DFT results

crystal & symmetry & case & theory & remark & result & lab value \\
\hline
rhombohedral Hg$_7$Se$_2$Te$_5$ & R3m & - & DFT-PBE & - & volume per atom 35 Å^3/atom & - \\
K2CO3 & P63/mmc & +1.5% uniaxial strain along [0001] & DFT-PBE & without LO-TO splitting & ω$_{max}$(Γ) 1370 cm-1 & - \\
orthorhombic ordered Sn$_{0.75}$Ge$_{0.25}$O$_2$ & Pmmm & - & revPBE+D3 & - & volume per atom 12 Å^3/atom & - \\
orthorhombic FePdB & Ima2 & - & DFT-PBEsol & - & theoretical density 9.304 g/cm^3; mean nearest-neighbor separation 2.212 Å; a-axis length 4.518 Å; b lattice parameter 5.288 Å; unit cell dimension c 5.172 Å; mean distance d$_{avg}$ of the 15 nearest atoms from the Pd site 2.609 Å & - \\
monoclinic PdNi$_3$ & C2/m & - & MEAM (force field) & without LO-TO splitting & ω$_{max}$(Γ) 283 cm-1 & - \\
rhombohedral ZrSi$_2$Nb$_2$N$_5$ & R3m & - & DFT-PBE & doubtful & density of states within about 0.2 eV of the Fermi energy 0.353 states/eV per atom & - \\
PtPd3Ni2Si3 & Amm2 & +3% uniaxial strain along [100], other dimensions held & DFT (LDA) & - & density of states within about 0.2 eV of the Fermi energy 0.228 states/eV per atom; strain energy 9.121 meV atom⁻¹; uniaxial stress σ (positive in tension) 7.276 GPa & - \\
trigonal PbSbAsO$_6$ & P-31c & +2.4% biaxial strain in the (0001) plane, other dimensions held & DFT-PBEsol & - & directionally averaged hole effective mass (harmonic mean) 0.682 m_e; mean biaxial stress (tension positive) 7.897 GPa & - \\
ordered GeS$_{0.5}$Se$_{0.5}$ & - & free-standing 2D crystal, +1% uniaxial strain along a shortest lattice vector & rev-vdW-DF2 & - & calculated smallest direct gap 1.119 eV & - \\
trigonal CoPd$_3$Cu$_2$Sn$_6$ & P-3m1 & -1% uniaxial strain along [0001] & DFT-PBEsol & - & avg. transverse strain ε$_T$ 0.349 % & - \\
monoclinic ordered Sn$_{0.25}$Ge$_{0.75}$Te & Pm & - & rev-vdW-DF2 & - & formation energy per atom -0.1 eV atom⁻¹ & - \\
monoclinic Ni$_2$Cu$_3$ & C2/m & -2% uniaxial strain along [100] & DFT (LDA) & doubtful: the average over energy may be far from the value at the Fermi level itself, and can even change the other way & density of states within about 0.2 eV of the Fermi energy 0.811 states/eV per atom & - \\
tetragonal Cd$_2$ZnTe$_3$ & I-4m2 & - & LDA+U & - & C$_{33}$ 63.64 GPa; C$_{44}$ 24.59 GPa; Poisson's ratio (Hill) 0.337; longitudinal acoustic velocity (polycrystalline average) 3.472 km/s; transverse sound velocity v$_t$ of the polycrystalline aggregate 1.724 km/s; Debye temperature Θ$_D$ from the average sound velocity 183.5 K & - \\
monoclinic strontium sulphite (SrSO$_3$) & P2$_1$/m & - & DFT-PBEsol & - & mean distance d$_{avg}$ of the 9 nearest atoms from the Sr site 2.684 Å & - \\
monoclinic ordered WSe$_{1.5}$S$_{0.5}$ & Cm & +3% biaxial strain in the (100) plane, other dimensions held & r2SCAN+rVV10 & doubtful & effective mass of electrons 0.44 m_e & - \\
hexagonal silicon(IV) oxide (SiO$_2$) & P6$_2$22 & -1.5% biaxial strain in the (10-10) plane & r2SCAN+D3(BJ) & - & calculated VBM–CBM gap 6.2 eV & unstrained SiO2 (quartz, P3121): band gap = 9.0 eV (approximate) \\
monoclinic Zn$_2$InAl$_3$O$_8$ & Cm & -3% biaxial strain in the (100) plane & DFT-PBE & - & longest Al–X distance (X = first-shell neighbor) 2.011 Å; strain component in the direction normal to (100) 2.149 % & - \\
AlB7N8 & Imm2 & - & PBE+D3(BJ) & - & a-axis length 2.577 Å; b lattice parameter 25.95 Å; unit cell dimension c 4.531 Å; theoretical density 2.353 g/cm^3; mean nearest-neighbor separation 1.477 Å; d$_{min}$(B–first shell) 1.331 Å & - \\
orthorhombic TaNbCN & Pmm2 & -1.2% biaxial strain in the (010) plane & DFT-PBEsol & - & volume per atom 11 Å^3/atom & - \\
rhombohedral LuAl$_3$O$_6$ & R3 & - & HSE06@PBE & - & calculated VBM–CBM gap 6.8 eV & - \\
cubic La$_4$CoCd & F-43m & - & DFT-PBE & - & maximum spin magnetic moment on a single atom 0.000 μ_B & - \\
Sn4SSeTe2 & Pm & - & r2SCAN+rVV10 & doubtful & effective mass of electrons 0.21 m_e & - \\
tetragonal PbSrNb$_2$O$_6$ & P4/mmm & - & SevenNet-0 (machine-learned potential) & - & K$_0$ 169 GPa & - \\
rhombohedral TiNbRu$_4$Al$_2$ & R-3m & -0.5% biaxial strain in the (0001) plane & DFT-r2SCAN & - & density of states within about 0.2 eV of the Fermi energy 0.530 states/eV per atom; strain energy 0.849 meV atom⁻¹; mean biaxial stress (tension positive) -2.030 GPa & - \\
tetragonal Ca$_3$Hf$_3$Pb$_2$C$_2$ & P-4m2 & - & PET-MAD-S 1.6 (machine-learned potential) & - & volume per atom 21 Å^3/atom & - \\
WN2 & P63/mmc & -1.2% uniaxial strain along [0001] & DFT-PBE & - & avg. transverse strain ε$_T$ 0.328 % & - \\
orthorhombic Li$_2$PtO$_2$ & Immm & on the lattice of Li2NiO2 & MACE-MPA-0 (machine-learned potential) & doubtful: it relaxed to a cell whose proportions differ from the given one's by over 8% & VRH shear modulus G 45.91 GPa; Hill Young's modulus E$_H$ 122.8 GPa; Poisson's ratio (Hill) 0.338; longitudinal acoustic velocity (polycrystalline average) 4.955 km/s; transverse sound velocity v$_t$ of the polycrystalline aggregate 2.454 km/s; Debye temperature Θ$_D$ from the average sound velocity 374.5 K & - \\
Zn₂Hg₂SeSTe₂ & P3m1, no. 156 & -1.5% strain applied along the [0001] axis & Stillinger-Weber (force field) & - & volume per atom 27 Å^3/atom & - \\
rhombohedral Zr$_3$Si$_3$N$_8$ & R-3m & - & PET-MAD-S 1.6 (machine-learned potential) & - & volume per atom 11 Å^3/atom & - \\
SnGeSb$_4$Te$_8$ & - & free-standing 2D crystal & PBE+D3(BJ) & doubtful: the k-points may have missed a band edge, or a crossing of bands & calculated VBM–CBM gap 0.2 eV & - \\
simple cubic Bi & Pm-3m & at 0.5 GPa & DFT-r2SCAN & - & volume per atom 34 Å^3/atom & Bi (R-3m) at ambient pressure: volume = 35.07 Å³/atom (78 K, diffraction) \\
monoclinic NiPtAg$_6$Cu$_8$ & Pm & -1.2% biaxial strain in the (010) plane & DFT-PBEsol & - & a-axis length 4.610 Å; b lattice parameter 2.743 Å; unit cell dimension c 17.13 Å; theoretical density 10.84 g/cm^3; mean nearest-neighbor separation 2.552 Å; d$_{min}$(Pt–first shell) 2.538 Å & - \\